Calculated properties

## WNiP2 in P-3m1
DFT-PBE results
remark: doubtful
average Fermi velocity: 4.927 10⁵ m/s

## InGaNSb in R3m, No. 160, -1% biaxial strain in the (0001) plane
DFT-PBEsol results
remark: doubtful
average Fermi velocity: 4.307 10⁵ m/s
strain-induced change in total energy: 2.312 meV/atom

## MnCuCd2 in P4/mmm, No. 123, +2.4% biaxial strain in the (001) plane
DFT (r2SCAN) results
remark: doubtful
average Fermi velocity: 6.956 10⁵ m/s

## In2NAs in P3m1
revPBE results
remark: doubtful
average Fermi velocity: 3.138 10⁵ m/s

## ZrP2 in P6/mmm
optB88-vdW results
remark: doubtful
average Fermi velocity: 6.338 10⁵ m/s

## copper(I) aluminate in P3m1, No. 156
revTPSS results
average Fermi velocity: 1.123 10⁵ m/s

## zirconium(III) nitride in P63/mmc, No. 194
DFT-PBE results
remark: doubtful
average Fermi velocity: 4.615 10⁵ m/s

## HfN in P63/mmc
DFT-PBEsol results
remark: doubtful
average Fermi velocity: 6.654 10⁵ m/s

## FeCo2Si in Fm-3m
DFT-PBE results
average Fermi velocity: 2.831 10⁵ m/s
max. atomic spin moment ms: 2.713 μ_B
observed: ordered moment = 2.6 μB (L2_1 full Heusler, for Fe, 300 K, XMCD at L2)

## NbVP2 in Imm2, No. 44
rVV10 results
average Fermi velocity: 2.383 10⁵ m/s

## bcc gold
DFT (r2SCAN) results
average Fermi velocity: 14.64 10⁵ m/s
elastic stiffness coefficient c11: 144.2 GPa
elastic stiffness coefficient c12: 154.0 GPa
elastic stiffness coefficient c44: 54.82 GPa

## Ga2AsBi in P-4m2, No. 115
DFT (LDA) results
remark: doubtful
average Fermi velocity: 9.041 10⁵ m/s

## TiSiSe2 in Pmm2
DFT (LDA) results
remark: doubtful
average Fermi velocity: 3.516 10⁵ m/s

## elemental bismuth in P4/nmm, No. 129, at 1 GPa
DFT-PBEsol results
remark: doubtful
average Fermi velocity: 13.55 10⁵ m/s

## CaSn in Cmcm, No. 63
DFT-PBE results
remark: doubtful
average Fermi velocity: 4.096 10⁵ m/s

## Li2AgPd in Fm-3m, No. 225
DFT (r2SCAN) results
remark: doubtful
average Fermi velocity: 9.501 10⁵ m/s

## nickel monoarsenide in Fm-3m, No. 225
revPBE results
remark: doubtful
average Fermi velocity: 7.428 10⁵ m/s

## L12 zirconium trialuminide
SCAN results
remark: doubtful
average Fermi velocity: 7.449 10⁵ m/s

## manganese monotelluride in P63/mmc, No. 194
DFT-PBE results
average Fermi velocity: 3.335 10⁵ m/s
max. atomic spin moment ms: 3.657 μ_B
observed: ordered moment = 5 μB (NiAs type, for Mn)

## Heusler FeCo2In in Fm-3m, +3% biaxial strain in the (001) plane
DFT-PBE results
average Fermi velocity: 4.526 10⁵ m/s
max. atomic spin moment ms: 2.831 μ_B
strain-induced change in total energy: 11.99 meV/atom
average in-plane normal stress (+ tensile, − compressive): 4.933 GPa

## MnFeNi in Imm2, No. 44, +1.2% biaxial strain in the (001) plane
vdW-DF-cx results
remark: doubtful
average Fermi velocity: 2.202 10⁵ m/s

## CePtBi in F-43m, No. 216
DFT-PBEsol results
average Fermi velocity: 0.567 10⁵ m/s
max. atomic spin moment ms: 0.806 μ_B

## ordered In0.5Ga0.5 in Pm-3m, No. 221
LAK results
remark: doubtful
average Fermi velocity: 15.10 10⁵ m/s

## MgAgAuSn in F-43m
revPBE+D3(BJ) results
remark: doubtful
average Fermi velocity: 9.049 10⁵ m/s